formula, space group, system, method, remark, result, observed
silver cadmium iridium hydride (AgCdIrH₆), "F4̄3m, #216", -, BLYP+D3(BJ)+SOC, -, calculated smallest direct gap 2.961 eV, -
Bi₄Te₃S₃, "Pmn2₁, #31", -, r²SCAN+D4, doubtful: it includes the strain energy of another functional's geometry, energy of mixing from Bi2S3 and Bi2Te3 in the Pnma structure 54.09 meV/atom, -
K₄BaSnSe₂Te₂, "Pm, #6", -, PBEsol+D3(BJ), doubtful: it includes the strain energy of another functional's geometry, energy of formation -0.95 eV per atom, -
intermetallic SrMg₂In₃Pd₂, "Cm, #8", -, DFT-HSE06, -, energy of formation -0.62 eV per atom, -
AlBN2, P-4m2, at 5 GPa, LAK, -, calculated smallest direct gap 4.127 eV, -
magnesium cadmium oxide (MgCd₃O₄), "P4̄3m, #215", -, PET-OMAD-S (machine-learned potential), -, bulk modulus 107 GPa, -
B3GaP4, P3m1, -, r²SCAN+D4+SOC, -, energy of formation -0.29 eV per atom, -
ZnSnSeO6, P312, -, DFT-PBEsol, -, volume 11.0 Å³ per atom, -
copper zirconium sulfide (Cu₄ZrS₄), "I4̄2m, #121", "+1.6% biaxial strain in the (110) plane, other dimensions held", DFT-r2SCAN, -, "energy relative to the unstrained cell 5.154 meV/atom; mean in-plane stress, positive in tension 2.689 GPa", -
NaSnH, P21/m, -, MACE-MPA-0 (machine-learned potential), without LO-TO splitting, top optical phonon 1285 cm⁻¹, -
chalcopyrite copper aluminum disulfide, "I4̄2d, #122", +2% uniaxial strain along [001], DFT-PBEsol, without LO-TO splitting, top optical phonon 437 cm⁻¹, "unstrained CuAlS2 (I-42d): highest zone-centre phonon 446 cm⁻¹ (single crystal, 300 K, Raman scattering)"
indium aluminum phosphide (In₂AlP₃), "P3m1, #156", -, HISS, -, calculated band gap 2.39 eV, -
strontium titanium nitride (SrTiN₂), "P4/nmm, #129", -, DFT-HSE06, -, calculated smallest direct gap 1.919 eV, "band gap 1.63 eV (polycrystal, optical absorption edge)"
rubidium sodium magnesium arsenide (RbNaMg₂As₂), "P4mm, #99", -, B1WC, -, calculated smallest direct gap 1.636 eV, -
CsBrI₂, "R3̄m, #166", -, G0W0+BSE, -, binding energy of the lowest direct exciton 1.546 eV; energy of the lowest bright exciton 3.166 eV, -
lead bismuth titanium oxide (PbBi₂TiO₆), "R3, #146", -, HSEsol, -, volume 14.7 Å³ per atom, -
MgTl2Se4, R-3m, -, HSE06+D3(BJ), -, lowest optical phonon at the zone centre (negative if imaginary) 21.83 cm⁻¹, -
ruthenium gold fluoride (RuAuF₆), "R3̄, #148", -, DFT-PBEsol, not the ground state, elastic constant C11 17.51 GPa; elastic constant C12 13.20 GPa; elastic constant C13 15.12 GPa; elastic constant C33 29.08 GPa; elastic constant C44 -0.99 GPa; largest spin moment on one atom 1.557 μB, -
yttrium scandium indium nitride (YScIn₂N₄), "R3̄m, #166", at 5 GPa, DFT-HSE06, -, calculated smallest direct gap 3.351 eV, -
As₄S₃O, "P1, #1", "+3% biaxial strain in the (001) plane, other dimensions held", N12-SX, -, calculated smallest direct gap 1.122 eV, -
diamond cubic tin, -, at 1 GPa, GFN1-xTB (tight binding), -, volume 33.9 Å³ per atom, Sn (Fd-3m) at ambient pressure: volume 34.19 Å³/atom (diffraction)
intermetallic LaMnFePb₂, "I4̄m2, #119", -, DFT-PBEsol, not the ground state, volume 23.0 Å³ per atom, -
KHF, C2/m, -, HSE06+BSE, -, binding energy of the lowest direct exciton 2.329 eV; energy of the lowest bright exciton 5.798 eV; refractive index at 589 nm with excitons 1.470, -
Al2Sn2Si2O11, P-1, -, rVV10, -, bulk modulus 40 GPa, -
molybdenum iron silicide (MoFe₃Si₂), "P4/mmm, #123", -0.8% uniaxial strain along [001], HISS, -, calculated band gap 0.00 eV, -
Al₆AsP₃Sb₂, "P1, #1", -, DFT-r2SCAN, -, lowest optical phonon at the zone centre (negative if imaginary) 74.42 cm⁻¹, -
zinc orthovanadate, "P1̄, #2", at 15 GPa, DFT-HSE06, -, lowest optical phonon at the zone centre (negative if imaginary) -68.19 cm⁻¹, -
Mg5S3Te2, I-4m2, -, MACE-MPA-0 (machine-learned potential), -, shear modulus (Hill average) 15.59 GPa; Young's modulus (Hill average) 42.14 GPa; elastic constant C11 73.89 GPa; elastic constant C12 28.85 GPa; elastic constant C13 41.88 GPa; elastic constant C33 54.52 GPa, -
Ge₅SSe₃Te, "R3m, #160", at 3 GPa, DFT-r2SCAN, -, change in volume -7.721 %, -
Ge2SSe3, Cm, -, rVV10, -, mean distance from Se to its 2 nearest neighbours 2.421 Å, -
YNiHgGe2, I-4m2, +1.5% biaxial strain in the (001) plane, r²SCAN+rVV10, -, "density of states within about 0.2 eV of the Fermi level 0.253 states/eV per atom; energy relative to the unstrained cell 3.559 meV/atom; mean in-plane stress, positive in tension 1.913 GPa", -
cesium potassium rhodium chloride (Cs₂KRhCl₆), "Fm3̄m, #225", -, DFT-r2SCAN, -, energy of formation -1.75 eV per atom, -